First-principles data

aluminum orthoniobate (AlNbO4) (space group Cmmm), (010) face, film thickness 9.7 Å / GGA-PBE / electron affinity 5.75 eV
theta-aluminum(III) oxide / SevenNet-0 (machine-learned potential) / atomic volume 9.6 Å^3/atom; vs experiment: volume 9.37 Å³/atom (diffraction)
WMoS2Se2 (space group Cm) / optB88-vdW (remark: doubtful) / electron band mass 0.78 mₑ
SbIn2As3 (space group P-6m2), neutral Sb vacancy (V_{Sb}), 24-atom simulation cell, with respect to the elemental phases / DFT-LDA / energy of formation 1.33 eV
MnCo2 (0001) surface (space group P-3m1), film thickness 6.0 Å / MS2 (remark: doubtful) / work function Φ 4.66 eV
α-HgI2 (space group P42/nmc), sheet, 3 layers / PET-OMat-S+D3(BJ) (machine-learned potential) / cleavage energy 0.24 J/m²
defect chalcopyrite ZnGa2Te4 (space group I-4), neutral Ga-on-Zn antisite, 35-atom cell, from the pure elements / vdW-DF-cx (remark: doubtful: it includes the strain energy of another functional's geometry) / energy of formation 0.45 eV
Hf4CN2 (space group I-4m2), neutral Hf vacancy (5-fold site), 35-atom cell, from the pure elements / rev-vdW-DF2 (remark: doubtful: it includes the strain energy of another functional's geometry) / energy of formation 4.68 eV
PdSe2 (space group Pbca), neutral Se-on-Pd antisite, 24-atom cell, Se-rich / MACE-MPA-0 (machine-learned potential) (remark: doubtful: it includes the strain energy of another functional's geometry) / energy of formation 1.63 eV
SnSiO4 (110) surface (space group C222_1), film thickness 5.1 Å / HSE06@PBE / calculated electronic band gap 4.52 eV
zinc-blende cadmium monoxide (110) surface, film thickness 9.1 Å / RPBE+D3 / calculated minimum direct band gap 0.609 eV; vs experiment: bulk CdO (rocksalt, Fm-3m): smallest direct gap 2.3 eV (optical band gap)
cobaltous chloride (CoCl2) (space group C2/m), neutral Cl vacancy (V_{Cl}), periodic cell with 36 atoms / rVV10 / mean radial displacement of the defect's first coordination shell (positive outward) 0.230 angstrom / maximum host-atom displacement Δr_max 0.258 angstrom
Sn4SSe2Te (space group Pm), freestanding sheet, 2 ML / rev-vdW-DF2 / calculated electronic band gap 0.41 eV
beta-NaS (space group P63/mmc), (11-20) surface, 8.9 Å film / GGA-PBEsol / calculated electronic band gap 1.38 eV
PdNi (100) surface (space group C2/m), film thickness 12.8 Å / MEAM (force field) / surface energy γ 1.47 J/m²
HfWO5 (space group Pm), N substituting for O (site 2 of 5), 20% N / GGA-PBEsol / unit cell dimension a 3.838 angstrom / cell parameter along the b axis 3.812 angstrom / cell length c 6.554 angstrom / mean dopant–neighbour distance over the 2 closest atoms 2.035 angstrom / volume change per atom -0.303 %
Al4PAs2Sb (space group Pm) / GGA-PBEsol / calculated width of the largest electronic gap close to E_F 0.921 eV / calculated electronic gap between occupied and empty levels 0.921 eV
IrCuAl4 (space group I422), neutral Ir on the Cu site (Ir_{Cu}), periodic cell with 24 atoms / GGA-PBE / mean density of states in a window of roughly ±0.4 eV centred on E_F 0.398 states/eV per atom
hexagonal close-packed platinum (10-10) surface, film thickness 4.8 Å / GGA-PBE / average nearest-neighbor distance 2.755 angstrom / distance between the top and bottom atomic planes of the slab 2.393 angstrom / minimum interatomic distance 2.755 angstrom
L10 CoPt (110) surface, film thickness 7.5 Å / GGA-PBEsol / work function Φ 5.20 eV
HfTaSe4 (space group P-3m1), neutral Hf on the Ta site (Hf_{Ta}), periodic cell with 24 atoms / DFT-LDA / mean density of states in a window of roughly ±0.4 eV centred on E_F 0.342 states/eV per atom
NbTi3Si2Ge2 (space group Pm), Cu-for-Si substitution (Cu_{Si}) (site 1 of 2), 1 out of 8 / GGA-PBE / mean density of states in a window of roughly ±0.4 eV centred on E_F 0.627 states/eV per atom
In2AlN3 (010) surface (space group Imm2), film thickness 10.2 Å / GGA-PBEsol / surface energy γ 1.65 J/m²
zinc monosulfide (ZnS) (space group R3m), Ag-for-Zn substitution (Ag_{Zn}) (site 3 of 4), 1 out of 16 / PET-OMat-S (machine-learned potential) / energy of substitution 2.01 eV